Calculated properties

ScIrCoGe in F-43m (at 20 GPa) was studied in DFT-r2SCAN, where its lattice constant a equals 5.950 Å, its density equals 11.63 g/cm³, its mean distance to the nearest neighbour equals 2.576 Å, its shortest distance from Ge to its first shell of neighbours equals 2.576 Å, its longest distance from Ge to its first shell of neighbours equals 2.576 Å and its change in volume equals -8.800 %.
the tantalum iridium phosphide Ta$_{4}$Ir$_{5}$P$_{5}$ in I-4, #82 was studied in DFT-r2SCAN, where its volume equals 17.9 Å³ per atom.
NiNb$_{2}$S$_{4}$Se$_{2}$ in C2/m, #12 (+3.6% shear strain between [001] and [010]) was studied in PBEsol+DMFT, where its computed band gap equals 0.00 eV.
Within DFT-r2SCAN, UPtIn in P-62m (+4.5% biaxial strain in the (10-10) plane) is found to have a density of states within about 0.2 eV of the Fermi level of 1.016 states/eV per atom, a spin polarisation near the Fermi level of 49.96 % and a largest spin moment on one atom of 2.469 μB.
Within SevenNet-0 (machine-learned potential), the vanadium cobalt iridium silicide V$_{2}$CoIrSi$_{2}$ in P-4m2, #115 is found to have a volume of 14.5 Å³ per atom.
Within DFT-PBEsol, CrTe$_{2}$ (chromium ditelluride) in C2/m, #12 (spins parallel) is found to have a net moment of 0.80 μB per atom. Experimentally, CrTe2 (P-3m1) has a saturation moment per atom of 0.5667 μB.
ordered AlSe$_{0.5}$S$_{0.5}$ in P2$_{1}$/m, #11 was studied in DFT (LDA), where its volume equals 22.5 Å³ per atom.
Within SCAN+rVV10, Na2ScCrO4 in P2/m is found to have a net moment of 0.38 μB per atom.